Measurements on undoped Cu2MgSiS4 (Pmn21) find an optical gap of 3.2 eV (at an unstated temperature, by diffuse reflectance). An As dopant on a Si site (As_Si) in orthorhombic Cu2MgSiS4 (Pmn2_1, #31) (1-in-4 replacement) was studied in HSE06, where its theoretical maximum gap around the Fermi energy equals 1.403 eV, its theoretical ε(lowest unoccupied) − ε(highest occupied) equals 0.688 eV, its net spin magnetic moment per cell equals 1 Bohr magnetons and its largest local spin magnetic moment μ_spin equals 0.143 Bohr magnetons.
Within LDA, a Sn dopant on a Zr site (Sn_Zr) (8-fold site) in tetragonal Zr3GeO8 (I-42m, #121) (1-in-12 replacement) is found to have a theoretical maximum gap around the Fermi energy of 3.039 eV and a theoretical ε(lowest unoccupied) − ε(highest occupied) of 3.039 eV.
orthorhombic FeZrHf5As2 (Amm2, #38) was studied in PBEsol, where its volume equals 18 Å3/atom.
Within HSE06, tetragonal MoW2 (I4/mmm, #139) (remark: doubtful: it includes the strain energy of another functional's geometry) is found to have a heat of formation of 0.0 eV/atom.